According to TM, ordered BaAs0.5P3.5 [#1] has a computed band gap of 0.6 eV.

At the revM06 level, SiP [P-3m1] (+2% biaxial strain in the (0001) plane) shows a computed band gap of 2.1 eV. When unstrained SiP (Cmc21) is measured, the band gap is 1.71 eV.

According to PBEsol, ordered Cs0.5K0.5LiO [#8] has a computed band gap of 2.1 eV.

At the HSE06 level, CoFBr [#11] shows a computed band gap of 3.5 eV.

At the vdW-DF-cx level, YHBrI [#186] (at 2 GPa) shows a computed band gap of 2.9 eV.

At the HSE06 level, BaSr2NiS2O2 [P1] shows a computed band gap of 2.9 eV.

According to HSE06, Hf4PdIn [#10] has a computed band gap of 0.0 eV.

According to OFR2, Mn2Ge [#194] (under biaxial strain of +0.5% in the (0001) plane) has a computed band gap of 0.0 eV.

At the HSE12 level, ordered Cs0.5Rb0.5H2N [#6] (constrained to the CsKH4N2 lattice) shows a computed band gap of 3.8 eV.

At the HSE06 level, WAu4 [#166] shows a computed band gap of 0.0 eV.

According to r2SCAN, ordered BaAs1.25P1.75 [#1] has a computed band gap of 1.5 eV.

According to HSE06, ordered Cd0.5Zn0.5GeSb0.5P1.5 [#1] (at 8 GPa) has a computed band gap of 1.4 eV.